DFT results

Task: estimate the AM05 result for PbHfO3 (Amm2) (remark: doubtful: it includes the strain energy of another functional's geometry).
Answer: energy difference ΔE with respect to the Pm-3m phase -33.46 meV per atom

Task: estimate the HSE06 result for HfVSe4 (P21/c).
Answer: magnetic moment per atom 0.18 μ_B/atom

Q: What does PBE give for orthorhombic NaBF4?
A: The electron band mass is 0.64 m_e.

Q: What does PBE give for ZrCu2Ag (Fm-3m)?
A: The bulk modulus B is 123 GPa.

Task: estimate the GW (G0W0@PBE) result for chalcopyrite-type LiPN2.
Answer: calculated lowest direct bandgap 6.164 eV

Q: What does PBE give for NaHZr2O5 (Cm)?
A: The electron band mass is 1.43 m_e.

Task: estimate the Stillinger-Weber (force field) result for a sheet of WMoS4 (+0.75% uniaxial strain in its plane, at right angles to a shortest lattice vector).
Answer: E_strain 0.544 meV per atom and 2D uniaxial stress σ (positive in tension) 0.820 N/m

Task: estimate the LAK result for PtCoO2 delafossite (biaxial ε_∥ = -2.25%, (0001) plane) (remark: doubtful).
Answer: electronic DOS in a window of about ±0.2 eV centered on the Fermi energy 0.131 states/eV per atom

Q: What does LDA give for SrPbSn2Se6 (P4/mmm)?
A: The electronic DOS in a window of about ±0.2 eV centered on the Fermi energy is 0.431 states/eV per atom.

Task: estimate the PBEsol result for Au2O3 (Fdd2) (under 6 GPa).
Answer: calculated lowest direct bandgap 1.277 eV

Q: What does PBE give for Si (Ia-3) (+2% biaxial strain in the (001) plane)?
A: The E_strain is 8.564 meV per atom and the avg. in-plane stress (+ = tension) is 3.675 GPa.

Task: estimate the PBE result for Sr2ZrRuO6 (C2/m) (uniaxial [100] strain of -1.5%).
Answer: magnetic moment per atom 0.20 μ_B/atom

Q: What does MACE-MPA-0 (machine-learned potential) give for GaAlAsSb (R3m) (-0.8% biaxial strain in the (0001) plane)?
A: The E_strain is 1.319 meV per atom and the avg. in-plane stress (+ = tension) is -1.013 GPa.

Q: What does r2SCAN+rVV10 give for TiSi2C3 (P3m1)?
A: The theoretical density is 3.651 g/cm³, the average nearest-neighbour interatomic distance is 1.827 Å, the a-axis lattice constant is 2.856 Å, the lattice parameter c is 9.021 Å and the mean first-shell distance at the Ti site is 2.118 Å.

Task: estimate the PBE result for ZrGeSi2O8 (Pm).
Answer: E_form -2.40 eV per atom

Q: What does SevenNet-l3i5 (machine-learned potential) give for ordered CaCd0.5Zn0.5O2 (P4/mmm)?
A: The VRH shear modulus G is 61.72 GPa, the Hill-averaged Young's modulus is 158.7 GPa, the stiffness matrix element C11 is 201.4 GPa, the stiffness matrix element C12 is 86.28 GPa, the stiffness matrix element C13 is 80.25 GPa and the stiffness matrix element C33 is 213.0 GPa.

Task: estimate the GFN1-xTB (tight binding) result for CdPb3Te4 (Pm-3m) (biaxial ε_∥ = +0.8%, (001) plane).
Answer: E_strain 3.014 meV per atom and avg. in-plane stress (+ = tension) 1.914 GPa

Experiment gives CoNi3 (alloy, Fm-3m) a saturation moment per atom of 0.9625 μB (magnetic induction).
Task: estimate the SCAN result for CoNi3 (P63/mmc).
Answer: magnetic moment per atom 1.02 μ_B/atom

Task: estimate the GLLB-SC result for ordered Hf0.25Zr0.5Ti0.25O2 (P2) (strained +1.5% in shear between [010] and [001]) (remark: doubtful).
Answer: directionally averaged hole effective mass (harmonic mean) 3.714 m_e

Q: What does r2SCAN+rVV10+SOC give for PbCdPF (P4/nmm)?
A: The calculated bandgap energy is 0.80 eV.

Q: What does PBEsol give for AuIn2 (Fm-3m) (biaxial ε_∥ = -1%, (001) plane)?
A: The electronic DOS in a window of about ±0.2 eV centered on the Fermi energy is 0.342 states/eV per atom, the Fermi velocity averaged over the Fermi surface is 11.45 10⁵ m/s, the E_strain is 1.871 meV per atom and the avg. in-plane stress (+ = tension) is -1.081 GPa.

Q: What does PBEsol give for LiIn7 (P-6m2)?
A: The E_form is -0.05 eV per atom.

Q: What does PBE give for TlBiI4 (Cmmm)?
A: The electron band mass is 0.30 m_e.

Task: estimate the LDA result for K6ZnS4 (P63mc) (remark: doubtful).
Answer: directionally averaged hole effective mass (harmonic mean) 1.264 m_e

Task: estimate the PBEsol result for Cs2Tl2BrCl5 (I4mm) (-3.6% uniaxial strain along [100]) (remark: doubtful).
Answer: directionally averaged hole effective mass (harmonic mean) 0.551 m_e

Q: What does PBE0@PBE give for Hf3Sn3N8 (R3)?
A: The calculated lowest direct bandgap is 2.985 eV.

Q: What does PBEsol give for ordered InP0.5As0.5 (P-4m2)?
A: The softest optical mode frequency at q = 0 (negative if unstable) is 56.11 cm⁻¹.

Task: estimate the Stillinger-Weber (force field) result for Cd4ZnHgTe6 (Pm) (+2.25% uniaxial strain along [010], other dimensions held).
Answer: E_strain 3.736 meV per atom and uniaxial stress σ (positive in tension) 1.604 GPa

Q: What does HSE06 give for In2MoO6 (P42/mnm)?
A: The calculated bandgap energy is 2.23 eV.

Q: What does HSE06@PBE give for an isolated sheet of ordered W0.5Mo0.5Te2?
A: The CBM depth below vacuum is 3.35 eV.

Q: What does MACE-MPA-0 (machine-learned potential) give for SrMgMn2O5 (Pmmm) (remark: not the ground state)?
A: The atomic volume is 12.5 Å³ per atom.

Task: estimate the rev-vdW-DF2 result for an isolated sheet of MoS2 (isotropic in-plane strain of +1%).
Answer: E_strain 3.112 meV per atom and average in-plane stress (tensile positive) 1.680 N/m